WSSe (space group R3m), sheet, 2 layers
functional: HSE06@PBE
calculated band gap E$_{g}$: 1.6 eV
lab value: WSSe (R3m): optical gap = 1.77 eV (film, 1 layer, 295 K, micro-photoluminescence peak)

ZrSSe (space group P3m1, trigonal)
functional: HSE06@PBE
calculated band gap E$_{g}$: 1.3 eV
lab value: ZrSSe (P-3m1): band gap = 1.46 eV (single crystal, n-type, approximate)

trirutile Ta$_{2}$MgO$_{6}$, (001) slab, 13.8 Å film
functional: PBE0@PBE
calculated band gap E$_{g}$: 5.4 eV
lab value: Ta2MgO6 (P42/mnm): optical gap = 4.28 eV (at an unstated temperature, from the absorption edge in transmission, on a single crystal)

MoSTe (space group P$\bar{3}$m1, trigonal), sheet, 1 layer
functional: DFT-LDA
calculated band gap E$_{g}$: 1.1 eV

SnSi$_{3}$Ge$_{2}$N$_{8}$ (space group Pm, monoclinic)
functional: HSE06@PBE
calculated band gap E$_{g}$: 4.0 eV

Ga2PSb (space group P3m1), (11-20) surface, 8.1 Å film
functional: DFT (PBE)
calculated band gap E$_{g}$: 1.1 eV

BaScAlB2O7 (space group R3)
functional: HSE06 hybrid DFT
calculated band gap E$_{g}$: 6.2 eV

CdMgSTe (space group R3m, rhombohedral)
functional: r2SCAN meta-GGA
calculated band gap E$_{g}$: 1.1 eV

Mo$_{2}$Hf$_{2}$CN (space group Cmmm, orthorhombic), (100) slab, 13.9 Å film
functional: DFT (PBE)
calculated band gap E$_{g}$: 0.0 eV

wurtzite ZnO (space group P6$_{3}$mc, hexagonal)
functional: HSE06@PBE
calculated band gap E$_{g}$: 2.4 eV
lab value: band gap = 3.2 eV (bulk)

TiZrSr$_{2}$O$_{6}$ (space group Fm$\bar{3}$m, cubic)
functional: HSE06 hybrid DFT
calculated band gap E$_{g}$: 4.0 eV

Pb3SSe2 (space group P-3m1), (11-20) surface, 8.7 Å film
functional: DFT (PBEsol)
calculated band gap E$_{g}$: 1.2 eV

AlCuNi (space group P3m1, trigonal), (11$\bar{2}$0) slab, 8.0 Å film
functional: r2SCAN meta-GGA
calculated band gap E$_{g}$: 0.0 eV

Ga$_{2}$InSbAs$_{2}$ (space group P3m1, trigonal), (11$\bar{2}$0) slab, 6.4 Å film
functional: HSE06 hybrid DFT
calculated band gap E$_{g}$: 0.9 eV

TiZrCaPbO$_{6}$ (space group I$\bar{4}$, tetragonal)
functional: DFT-LDA
calculated band gap E$_{g}$: 2.6 eV

MoNb$_{2}$CN$_{2}$ (space group P$\bar{6}$m2, hexagonal), (11$\bar{2}$0) slab, 5.9 Å film
functional: DFT (PBE)
calculated band gap E$_{g}$: 0.0 eV

AlGaO$_{3}$ (space group R3c, rhombohedral)
functional: HSE06@PBE
calculated band gap E$_{g}$: 5.3 eV
lab value: AlGaO3 (alloy, R-3c): band gap = 6.45 eV (film, XPS energy-loss onset)

Ge₄SSeTe₂ (space group Pm, No. 6), 2D sheet, layer count 1
functional: HSE06@PBE
calculated band gap E$_{g}$: 1.2 eV

MoW$_{3}$S$_{5}$Se$_{3}$ (space group Pm, monoclinic)
functional: HSEsol
calculated band gap E$_{g}$: 1.5 eV

L10 PtCo, (101) slab, 13.1 Å film
functional: DFT (PBEsol)
calculated band gap E$_{g}$: 0.0 eV
lab value: bulk PtCo (phase not stated): band gap = 0 eV (metallic, no gap)

GaCl2 (space group Pnna)
functional: WC
calculated band gap E$_{g}$: 3.5 eV

TiLaLiO$_{4}$ (space group P4/nmm, tetragonal), (100) slab, 7.5 Å film
functional: DFT (PBE)
calculated band gap E$_{g}$: 3.0 eV

Al$_{2}$CO (space group P$\bar{6}$m2, hexagonal), (11$\bar{2}$0) slab, 6.9 Å film
functional: DFT (PBE)
calculated band gap E$_{g}$: 2.2 eV

α-Ga$_{2}$O$_{3}$ (space group R$\bar{3}$c, rhombohedral), (0001) slab, 4.5 Å film
functional: HSE06@PBE
calculated band gap E$_{g}$: 3.9 eV
lab value: bulk Ga2O3 (α, corundum, R-3c): band gap = 5.1 eV